Calculated properties

DFT-PBEsol gives Cd2MgSe3(100) (space group I-4m2) (10.7 Å film) an electron affinity χ of 4.2 eV.

DFT-PBE predicts that VAlO3(0001) (space group R-3) (9.1 Å film) has a total magnetic moment per atom of 0.4 μ_B/atom.

DFT-PBEsol predicts that IrCoGeSi(100) (space group P21) (9.2 Å film) has a WF of 4.7 eV.

Measurements on La (P63/mmc) find a work function of 3.5 eV (photoelectric measurement). AM05 predicts that the (0001) surface of dhcp La (space group P63/mmc) (15.2 Å film) has a WF of 2.3 eV.